First-principles data

Q: What does Stillinger-Weber (force field) give for Zn3CdSSeTe2 [Cm]?
A: The incompressibility is 69 GPa.

Q: What does PET-MAD-S 1.6 (machine-learned potential) give for Hg4CdSTe4 [Imm2]?
A: The incompressibility is 41 GPa.

Q: What does r2SCAN give for WP2 [C2/m]?
A: The incompressibility is 200 GPa.
Measurements on WP2 (Cmc21) find a bulk modulus of 234 GPa (equation-of-state fit to compression data).

Task: estimate the PBEsol result for intermetallic PtRhAl2 [I-4m2].
Answer: incompressibility 198 GPa

Q: What does SevenNet-0 (machine-learned potential) give for GaCa2IO6 [R3]?
A: The incompressibility is 54 GPa.

Task: estimate the PBEsol result for intermetallic V5Pt [C2/m].
Answer: incompressibility 225 GPa

Q: What does PET-OMat-S (machine-learned potential) give for potassium cobalt telluride (KCoTe2) [R3m]?
A: The incompressibility is 37 GPa.

Q: What does HSE06 give for Mg2Y3In [P-3m1]?
A: The incompressibility is 51 GPa.

Q: What does PBEsol give for WNbC [P-3m1]?
A: The incompressibility is 278 GPa.

Task: estimate the rVV10 result for BiSb3SeTe5 [Cm].
Answer: incompressibility 34 GPa

Q: What does r2SCAN give for intermetallic MgYPdCu [F-43m]?
A: The incompressibility is 84 GPa.

Task: estimate the MACE-MPA-0 (machine-learned potential) result for CsLuCdBr6 [P312].
Answer: incompressibility 11 GPa

Task: estimate the r2SCAN result for Y2Au2SO3 [Pm].
Answer: incompressibility 73 GPa

Task: estimate the PBEsol result for Tl2Y2TeS3 [Cm].
Answer: incompressibility 44 GPa

Task: estimate the PBEsol result for intermetallic Pd7Cu [Fm-3m].
Answer: incompressibility 200 GPa

Task: estimate the Stillinger-Weber (force field) result for Zn3CdSe3Te [Cm].
Answer: incompressibility 67 GPa

Q: What does SevenNet-0 (machine-learned potential) give for scandium indium gold oxide (ScInAu2O6) [P2/m]?
A: The incompressibility is 116 GPa.

Task: estimate the PBEsol result for In3B2AsSb4 [R3m].
Answer: incompressibility 56 GPa

Q: What does GFN1-xTB (tight binding) give for SnCSi6 [Cm]?
A: The incompressibility is 75 GPa.

Task: estimate the PET-OMat-S (machine-learned potential) result for tin silicide (Sn3Si5) [P-43m].
Answer: incompressibility 61 GPa

Task: estimate the SevenNet-0 (machine-learned potential) result for NiPtGeSi [Pmm2].
Answer: incompressibility 194 GPa

Q: What does MACE-MPA-0 (machine-learned potential) give for LiCo2GaO4 [I-42m] (remark: not the ground state)?
A: The incompressibility is 107 GPa.

Q: What does PBEsol give for magnesium mercury oxide (Mg3HgO4) [C2/m]?
A: The incompressibility is 144 GPa.

Q: What does PBEsol give for Zn3SeTe2 [Imm2]?
A: The incompressibility is 54 GPa.